Crystal & Symmetry & Case & Theory & Remark & Result & measured \\
\hline
Cu4Pt5Rh & P4/mmm, tetragonal & - & PET-OMat-S (machine-learned potential) & - & second-order elastic constant C44 84.54 GPa; Poisson's ratio ν_H in the Hill approximation 0.341; longitudinal sound velocity v_l (polycrystalline) 4.252 km s⁻¹; polycrystalline shear wave velocity 2.086 km s⁻¹; Debye temperature derived from elastic moduli 289.3 K & - \\
CaSrNI & P63mc, hexagonal & - & hybrid DFT (HSE06) & - & calculated bandgap 3.1 eV & - \\
SnCuRuSc & F-43m, cubic & - & TASK & - & density of states within about 0.2 eV of the Fermi energy 0.611 states/eV per atom; ⟨v_F⟩ 4.811 10⁵ m/s & - \\
GaBa3O & Pm-3m, cubic & - & DFT (PBEsol) & - & average volume per atom 31 Å3/atom & - \\
Al2Ga2NP3 & Cm, monoclinic & - & TPSS & - & electron effective mass 0.33 mₑ & - \\
L12 GaFe3 & - & +1.5% uniaxial strain along [111] & DFT (LDA) & - & magnetic moment 1.6 μB per atom & - \\
Ni2CaO3 & Pmmn, orthorhombic & on the lattice of CaCu2O3 & DFT (PBEsol) & - & density of states within about 0.4 eV of the Fermi energy 1.073 states/eV per atom; spin polarization ratio near the Fermi energy -11.00 %; maximum spin magnetic moment on a single atom 0.108 Bohr magnetons & - \\
BiAcK2S4 & P2/m, monoclinic & - & hybrid DFT (HSE06) & - & calculated bandgap 2.7 eV & - \\
Mn3Si (trimanganese silicide) & Pm-3n, cubic & - & hybrid DFT (HSE06) & doubtful & average volume per atom 15 Å3/atom & Mn3Si (Fm-3m): volume 11.67 Å³/atom (diffraction) \\
Ga2In5AsSb6 & R3m, rhombohedral & - & DFT (PBEsol) & - & heat of formation -0.1 eV atom⁻¹ & - \\
Zn2HgS2Se & P3m1, trigonal & - & DFT (LDA) & - & Voigt–Reuss–Hill shear modulus 25.16 GPa; E_VRH 67.59 GPa; second-order elastic constant C11 105.6 GPa; second-order elastic constant C12 49.66 GPa; second-order elastic constant C13 50.77 GPa; second-order elastic constant C33 137.0 GPa & - \\
CuLi3F6 & R3, rhombohedral & - & SevenNet-0 (machine-learned potential) & - & Voigt–Reuss–Hill shear modulus 22.74 GPa; E_VRH 59.70 GPa; second-order elastic constant C11 90.90 GPa; second-order elastic constant C12 39.77 GPa; second-order elastic constant C13 33.07 GPa; second-order elastic constant C33 85.93 GPa & - \\
WSb2 & I4/mcm, tetragonal & - & PET-OMAD-S (machine-learned potential) & - & total-energy difference E − E_Pnnm -42.15 meV atom⁻¹ & - \\
ordered ScAs0.5Sb0.5 & R-3m, rhombohedral & - & SCAN & - & density of states within about 0.2 eV of the Fermi energy 0.160 states/eV per atom; ⟨v_F⟩ 6.708 10⁵ m/s & - \\
ReWS2Te2 & P-3m1, trigonal & - & rev-vdW-DF2 & - & average volume per atom 21 Å3/atom & - \\
SnCr3 & Pm-3n, cubic & - & DFT (PBEsol) & - & min. optical phonon freq. at Γ (imag. as negative) 93.65 cm⁻¹ & - \\
Nb7Cr & I4/mmm & - & hybrid DFT (HSE06) & - & density of states within about 0.2 eV of the Fermi energy 1.069 states/eV per atom & - \\
Pd3Co5 & R3m, rhombohedral & - & DFT (PBEsol) & - & calculated bandgap 0.0 eV & - \\
PbBa2S3 & P-3m1, trigonal & P3m1 order with 33% unlike pairs & DFT (PBEsol) & - & total energy minus that of the P-3m1 configuration in which 33% of pairs are unlike 0.000 meV atom⁻¹ & - \\
MgTiO3 (magnesium titanium trioxide) & P4mm, tetragonal & - & DFT (LDA) & doubtful & harmonic mean of the directional hole effective masses 1.329 mₑ & - \\
ordered Na0.5Li0.5Sn2Cl5 & I422, tetragonal & at 4 GPa & DFT (r2SCAN) & - & average volume per atom 23 Å3/atom & - \\
MnS (manganous sulfide) & I-4m2, tetragonal & - & DFT (PBEsol) & - & electron effective mass 1.96 mₑ & - \\
UAg2O4 & I4/mmm, tetragonal & - & rVV10+U & - & bulk modulus B 100 GPa & - \\
Ni2WZrHf2Si6 & Cm, monoclinic & - & DFT (PBEsol) & doubtful: the average over energy may be far from the value at the Fermi level itself, and can even change the other way & density of states within about 0.4 eV of the Fermi energy 0.545 states/eV per atom & - \\